Ca6N3I2Cl (P-3m1) was studied in r²SCAN shifted to the HSE06 gap, where its long-wavelength limit of the optical refractive index n∞ equals 2.17, its clamped-ion dielectric permittivity ε(∞) equals 4.70, its index of refraction n for 589 nm light equals 2.27, its static electronic birefringence equals 0.040, its birefringence at a wavelength of 589 nm equals 0.045 and its Abbe number Vd equals 15.

C₁₀H₁₀N₄O₂ (P1̄) was studied in r²SCAN+rVV10 shifted to the HSE06 gap, where its long-wavelength limit of the optical refractive index n∞ equals 1.89, its clamped-ion dielectric permittivity ε(∞) equals 3.58, its index of refraction n for 589 nm light equals 2.02, its static electronic birefringence equals 0.661, its birefringence at a wavelength of 589 nm equals 0.877 and its direct-transition absorption onset at α = 1 × 10⁴ cm⁻¹ equals 3.22 eV.

Within r²SCAN shifted to the HSE06 gap, BeP2 (P21/c) is found to have a long-wavelength limit of the optical refractive index n∞ of 2.89, a clamped-ion dielectric permittivity ε(∞) of 8.35, an index of refraction n for 589 nm light of 3.17, a static electronic birefringence of 0.086, a birefringence at a wavelength of 589 nm of 0.222 and a direct-transition absorption onset at α = 1 × 10⁴ cm⁻¹ of 2.04 eV.

Within r²SCAN+U shifted to the HSE06 gap, VYNa₂F₈ (Cmmm) is found to have a long-wavelength limit of the optical refractive index n∞ of 1.43, a clamped-ion dielectric permittivity ε(∞) of 2.04, an index of refraction n for 589 nm light of 1.44, a static electronic birefringence of 0.068, a birefringence at a wavelength of 589 nm of 0.072 and an Abbe number Vd of 80.

Within r²SCAN+rVV10 shifted to the HSE06 gap, Mg₂Cs₃Br₅Cl₂ (I4/mmm) is found to have a long-wavelength limit of the optical refractive index n∞ of 1.75, a clamped-ion dielectric permittivity ε(∞) of 3.05, an index of refraction n for 589 nm light of 1.78, a static electronic birefringence of 0.004, a birefringence at a wavelength of 589 nm of 0.005 and an Abbe number Vd of 37.

Within r²SCAN shifted to the HSE06 gap, TlPa(BO3)2 (C2/c) is found to have a long-wavelength limit of the optical refractive index n∞ of 1.86, a clamped-ion dielectric permittivity ε(∞) of 3.47, an index of refraction n for 589 nm light of 1.90, a static electronic birefringence of 0.088, a birefringence at a wavelength of 589 nm of 0.094 and an Abbe number Vd of 34.

Pb₃GeBr₈ (R3̄m) was studied in r²SCAN+rVV10 shifted to the HSE06 gap, where its long-wavelength limit of the optical refractive index n∞ equals 2.25, its clamped-ion dielectric permittivity ε(∞) equals 5.05, its index of refraction n for 589 nm light equals 2.37, its static electronic birefringence equals 0.075, its birefringence at a wavelength of 589 nm equals 0.087 and its Abbe number Vd equals 14.

Bi₇O₅F₁₁ (C2) was studied in r²SCAN shifted to the HSE06 gap, where its long-wavelength limit of the optical refractive index n∞ equals 1.98, its clamped-ion dielectric permittivity ε(∞) equals 3.93, its index of refraction n for 589 nm light equals 2.03, its static electronic birefringence equals 0.082, its birefringence at a wavelength of 589 nm equals 0.093 and its Abbe number Vd equals 32.

double perovskite TiMgNd₂O₆ was studied in r²SCAN shifted to the HSE06 gap, where its long-wavelength limit of the optical refractive index n∞ equals 2.09, its clamped-ion dielectric permittivity ε(∞) equals 4.36, its index of refraction n for 589 nm light equals 2.13, its static electronic birefringence equals 0.035, its birefringence at a wavelength of 589 nm equals 0.038 and its Abbe number Vd equals 34.

Within r²SCAN shifted to the HSE06 gap, Cd₂BiNa₃O₆ (C2/m) is found to have a long-wavelength limit of the optical refractive index n∞ of 1.97, a clamped-ion dielectric permittivity ε(∞) of 3.87, an index of refraction n for 589 nm light of 2.05, a static electronic birefringence of 0.067, a birefringence at a wavelength of 589 nm of 0.074 and a direct-transition absorption onset at α = 1 × 10⁴ cm⁻¹ of 3.03 eV.

Within r²SCAN+rVV10 shifted to the HSE06 gap, CeS₂Cl₂ (C2/m) is found to have a long-wavelength limit of the optical refractive index n∞ of 2.30, a clamped-ion dielectric permittivity ε(∞) of 5.29, an index of refraction n for 589 nm light of 2.45, a static electronic birefringence of 0.259, a birefringence at a wavelength of 589 nm of 0.351 and a direct-transition absorption onset at α = 1 × 10⁴ cm⁻¹ of 1.74 eV.

Within r²SCAN+rVV10 shifted to the HSE06 gap, Na3Sr2YbSb2As (Amm2) is found to have a long-wavelength limit of the optical refractive index n∞ of 2.69, a clamped-ion dielectric permittivity ε(∞) of 7.26, an index of refraction n for 589 nm light of 2.92, a static electronic birefringence of 0.135, a birefringence at a wavelength of 589 nm of 0.367 and a direct-transition absorption onset at α = 1 × 10⁴ cm⁻¹ of 1.55 eV.

GdBN₂ (R3̄c) was studied in r²SCAN shifted to the HSE06 gap, where its long-wavelength limit of the optical refractive index n∞ equals 2.39, its clamped-ion dielectric permittivity ε(∞) equals 5.73, its index of refraction n for 589 nm light equals 2.49, its static electronic birefringence equals 0.095, its birefringence at a wavelength of 589 nm equals 0.104 and its Abbe number Vd equals 20.

Pr₂O₂CN₂ (P3̄m1) was studied in r²SCAN shifted to the HSE06 gap, where its long-wavelength limit of the optical refractive index n∞ equals 1.97, its clamped-ion dielectric permittivity ε(∞) equals 3.87, its index of refraction n for 589 nm light equals 2.01, its static electronic birefringence equals 0.291, its birefringence at a wavelength of 589 nm equals 0.320 and its Abbe number Vd equals 34.

Within r²SCAN shifted to the HSE06 gap, NpLaBa₂O₆ (P2₁/c) is found to have a long-wavelength limit of the optical refractive index n∞ of 1.97, a clamped-ion dielectric permittivity ε(∞) of 3.86, an index of refraction n for 589 nm light of 2.00, a static electronic birefringence of 0.019, a birefringence at a wavelength of 589 nm of 0.020 and an Abbe number Vd of 38.

Within r²SCAN shifted to the HSE06 gap, VLi₆O₅Cl (F4̄3m) is found to have a long-wavelength limit of the optical refractive index n∞ of 1.76, a clamped-ion dielectric permittivity ε(∞) of 3.11, an index of refraction n for 589 nm light of 1.79, an Abbe number Vd of 35, a direct-transition absorption onset at α = 1 × 10⁴ cm⁻¹ of 5.06 eV and a calculated onset energy in excess of the band gap Eg of 0.04 eV.

Bi₂Mg₄RbAs (P4/mmm) was studied in r²SCAN shifted to the HSE06 gap+SOC, where its long-wavelength limit of the optical refractive index n∞ equals 3.10, its clamped-ion dielectric permittivity ε(∞) equals 9.60, its index of refraction n for 589 nm light equals 3.56, its static electronic birefringence equals 0.117, its birefringence at a wavelength of 589 nm equals 0.025 and its direct-transition absorption onset at α = 1 × 10⁴ cm⁻¹ equals 0.87 eV.

NiYF₆ (P1̄) was studied in r²SCAN+U shifted to the HSE06 gap, where its long-wavelength limit of the optical refractive index n∞ equals 1.57, its clamped-ion dielectric permittivity ε(∞) equals 2.48, its index of refraction n for 589 nm light equals 1.60, its static electronic birefringence equals 0.079, its birefringence at a wavelength of 589 nm equals 0.086 and its Abbe number Vd equals 22.

Within r²SCAN shifted to the HSE06 gap, YBaON (Pca2₁) is found to have a long-wavelength limit of the optical refractive index n∞ of 2.14, a clamped-ion dielectric permittivity ε(∞) of 4.59, an index of refraction n for 589 nm light of 2.25, a static electronic birefringence of 0.032, a birefringence at a wavelength of 589 nm of 0.046 and an Abbe number Vd of 13.

Within r²SCAN shifted to the HSE06 gap, IrSc₆O₁₂ (R3̄) is found to have a long-wavelength limit of the optical refractive index n∞ of 2.32, a clamped-ion dielectric permittivity ε(∞) of 5.40, an index of refraction n for 589 nm light of 2.60, a static electronic birefringence of 0.025, a birefringence at a wavelength of 589 nm of 0.107 and a direct-transition absorption onset at α = 1 × 10⁴ cm⁻¹ of 2.21 eV.

HfCaNa₂S₄ (P2/m) was studied in r²SCAN shifted to the HSE06 gap, where its long-wavelength limit of the optical refractive index n∞ equals 2.29, its clamped-ion dielectric permittivity ε(∞) equals 5.24, its index of refraction n for 589 nm light equals 2.44, its static electronic birefringence equals 0.163, its birefringence at a wavelength of 589 nm equals 0.241 and its direct-transition absorption onset at α = 1 × 10⁴ cm⁻¹ equals 2.47 eV.

In4As3P (P-43m) was studied in r²SCAN+rVV10 shifted to the HSE06 gap, where its long-wavelength limit of the optical refractive index n∞ equals 3.33, its clamped-ion dielectric permittivity ε(∞) equals 11.1, its index of refraction n for 589 nm light equals 3.72, its direct-transition absorption onset at α = 1 × 10⁴ cm⁻¹ equals 0.71 eV, its calculated onset energy in excess of the band gap Eg equals 0.06 eV and its direct-transition absorption onset at α = 10 × 10⁴ cm⁻¹ equals 2.19 eV.

Cs2TlRuCl6 (Fm-3m) was studied in r²SCAN+rVV10 shifted to the HSE06 gap, where its long-wavelength limit of the optical refractive index n∞ equals 1.96, its clamped-ion dielectric permittivity ε(∞) equals 3.84, its index of refraction n for 589 nm light equals 2.10, its direct-transition absorption onset at α = 1 × 10⁴ cm⁻¹ equals 2.22 eV, its calculated onset energy in excess of the band gap Eg equals 0.14 eV and its direct-transition absorption onset at α = 10 × 10⁴ cm⁻¹ equals 4.20 eV.

Within r²SCAN shifted to the HSE06 gap, TlHg2PdF8 (P-1) is found to have a long-wavelength limit of the optical refractive index n∞ of 1.84, a clamped-ion dielectric permittivity ε(∞) of 3.40, an index of refraction n for 589 nm light of 1.92, a static electronic birefringence of 0.143, a birefringence at a wavelength of 589 nm of 0.149 and a direct-transition absorption onset at α = 1 × 10⁴ cm⁻¹ of 2.50 eV.

OsCsO₄ (I4₁/a) was studied in r²SCAN shifted to the HSE06 gap, where its long-wavelength limit of the optical refractive index n∞ equals 1.83, its clamped-ion dielectric permittivity ε(∞) equals 3.36, its index of refraction n for 589 nm light equals 1.76, its static electronic birefringence equals 0.081, its birefringence at a wavelength of 589 nm equals 0.082 and its direct-transition absorption onset at α = 1 × 10⁴ cm⁻¹ equals 1.97 eV.

Within r²SCAN+U shifted to the HSE06 gap, SnHfMn₂O₆ (R3) is found to have a long-wavelength limit of the optical refractive index n∞ of 1.99, a clamped-ion dielectric permittivity ε(∞) of 3.98, an index of refraction n for 589 nm light of 2.03, a static electronic birefringence of 0.037, a birefringence at a wavelength of 589 nm of 0.041 and an Abbe number Vd of 35.

AlDyO₃ perovskite was studied in r²SCAN shifted to the HSE06 gap, where its long-wavelength limit of the optical refractive index n∞ equals 1.90, its clamped-ion dielectric permittivity ε(∞) equals 3.63, its index of refraction n for 589 nm light equals 1.93, its static electronic birefringence equals 0.029, its birefringence at a wavelength of 589 nm equals 0.031 and its Abbe number Vd equals 64.

Within r²SCAN+rVV10 shifted to the HSE06 gap, BiSeBr (Pnma) is found to have a long-wavelength limit of the optical refractive index n∞ of 2.92, a clamped-ion dielectric permittivity ε(∞) of 8.52, an index of refraction n for 589 nm light of 3.29, a static electronic birefringence of 0.235, a birefringence at a wavelength of 589 nm of 0.314 and a direct-transition absorption onset at α = 1 × 10⁴ cm⁻¹ of 2.40 eV.

Within r²SCAN shifted to the HSE06 gap, cubic NbKO₃ is found to have a long-wavelength limit of the optical refractive index n∞ of 2.26, a clamped-ion dielectric permittivity ε(∞) of 5.11, an index of refraction n for 589 nm light of 2.37, an Abbe number Vd of 14, a direct-transition absorption onset at α = 1 × 10⁴ cm⁻¹ of 3.54 eV and a calculated onset energy in excess of the band gap Eg of 0.72 eV. Experiment gives it an electronic permittivity of 4.69. Experiment gives NbKO3 (Amm2) a refractive index of 2.3.

CrZnSiO₅ (P1̄) was studied in r²SCAN+U shifted to the HSE06 gap, where its long-wavelength limit of the optical refractive index n∞ equals 2.22, its clamped-ion dielectric permittivity ε(∞) equals 4.93, its index of refraction n for 589 nm light equals 2.51, its static electronic birefringence equals 0.469, its birefringence at a wavelength of 589 nm equals 0.903 and its direct-transition absorption onset at α = 1 × 10⁴ cm⁻¹ equals 1.81 eV.

Within r²SCAN shifted to the HSE06 gap, RhYF₇ (P2₁/c) is found to have a long-wavelength limit of the optical refractive index n∞ of 1.69, a clamped-ion dielectric permittivity ε(∞) of 2.86, an index of refraction n for 589 nm light of 1.84, a static electronic birefringence of 0.096, a birefringence at a wavelength of 589 nm of 0.266 and a direct-transition absorption onset at α = 1 × 10⁴ cm⁻¹ of 2.35 eV.

Within r²SCAN shifted to the HSE06 gap, Ca2Ge (Pnma) is found to have a long-wavelength limit of the optical refractive index n∞ of 3.59, a clamped-ion dielectric permittivity ε(∞) of 12.9, an index of refraction n for 589 nm light of 4.69, a static electronic birefringence of 0.126, a birefringence at a wavelength of 589 nm of 0.972 and a direct-transition absorption onset at α = 1 × 10⁴ cm⁻¹ of 1.16 eV.